Simulation summary

crystal & symmetry & case & functional & remark & result & measured \\
\hline
CaRh$_3$Ge$_2$ & P6/mmm & - & HSEsol & - & compression modulus 164 GPa & - \\
Co4PdNi & P-6m2 & (11-20) surface, 3.8 Å film & HSE06 & doubtful: it includes the strain energy of another functional's geometry & specific surface energy 1.67 J/m^2 & - \\
TaMo$_7$ & R-3m & - & PBEsol & without LO-TO splitting & highest-frequency Γ mode without LO–TO splitting 234 1/cm & - \\
Ba$_3$Pb$_5$ & Cmcm & arsenic incorporated on the lead sublattice (11-fold site), 1 in 20 & MACE-MPA-0 (machine-learned potential) & - & substitution energy -0.30 eV & - \\
VMoO$_5$ & P4/n & - & vdW-DF-cx & - & electronic DOS in a window of about ±0.4 eV centered on the Fermi energy 0.292 states/eV per atom; spin polarisation near the Fermi level 10.38 %; largest local spin magnetic moment μ$_{spin}$ 0.222 μB & ordered moment = 0.41 μB (for V, 2 K, neutron powder diffraction) \\
AuZn$_5$(10-10) & P-62m & 16.5 Å film & vdW-DF-C09 & - & electronic DOS in a window of about ±0.2 eV centered on the Fermi energy 0.202 states/eV per atom & - \\
Ba$_2$SrCaSe$_4$ & P2/m & - & r2SCAN & - & harmonic average of the effective mass of holes over crystal directions 0.533 m0 & - \\
BiTaO$_4$(010) & Cm & 5.9 Å film & HISS & - & E$_{vac}$ − E$_{CBM}$ 1.95 eV & - \\
K$_2$AgAuTe$_2$(11-20) & P-6m2 & 7.0 Å film & HSE06 & - & calculated E$_g$^dir 2.225 eV & - \\
CsBeCl3 & C2/m & - & PBEsol & - & softest optical mode frequency at q = 0 (negative if unstable) 36.30 1/cm; average high-frequency dielectric constant 2.704; static refractive index n(0) averaged over directions 1.645 & - \\
Mo3Al8 & C2/m & - & LDA & doubtful: the average over energy may be far from the value at the Fermi level itself, and can even change the other way & electronic DOS in a window of about ±0.4 eV centered on the Fermi energy 0.202 states/eV per atom & - \\
CuSbTe(110) & Pnma & 8.2 Å film & LDA & - & IP 5.00 eV & - \\
MgInAsSe & R3m & - & r2SCAN & - & cell volume per atom 27.6 Å^3/atom & - \\
BaHfAs$_2$(11-20) & P6$_3$/mmc & 4.0 Å film & r2SCAN & - & average nearest-neighbor distance 2.771 Å; film thickness measured between the outermost atomic centers 2.605 Å; closest atom–atom distance 2.604 Å & - \\
AgInSn & R3m & - & r2SCAN+SOC & doubtful: it includes the strain energy of another functional's geometry & ΔE$_f$ 0.13 eV atom⁻¹ & - \\
SnPt4S3Se7 & P3m1 & Br substituting for S (site 2 of 3), 1 in 12 & rVV10 & - & electronic DOS in a window of about ±0.4 eV centered on the Fermi energy 0.275 states/eV per atom & - \\